Calculated properties

DFT-PBE predicts that In4P2AsSb (No. 8) has a calculated energy gap of 0.00 eV.
In the lab, MgO (Fm-3m) shows a band gap of 7.8 eV. HSEsol gives SOD-MgO a calculated energy gap of 4.35 eV.
DFT-PBEsol predicts that substitutional antimony on the tellurium site (SbTe) (next to 3 Cd and 1 Mg) in MgCdTe2 (No. 156) (+1.6% (0001) epitaxial strain, dopant fraction 1/18) (remark: doubtful) has a net magnetic moment of the simulation cell (spin only) of 0.235 μB and a largest atomic spin magnetic moment of 0.040 μB.
PBE+D3(BJ) predicts that an isolated sheet of Pt3Se5S (No. 146) (1 ML) has a mean nearest-neighbour distance of 2.468 Å, a thickness d from the bottommost to the topmost atom of 2.681 Å and a unit-cell edge length a of 6.364 Å.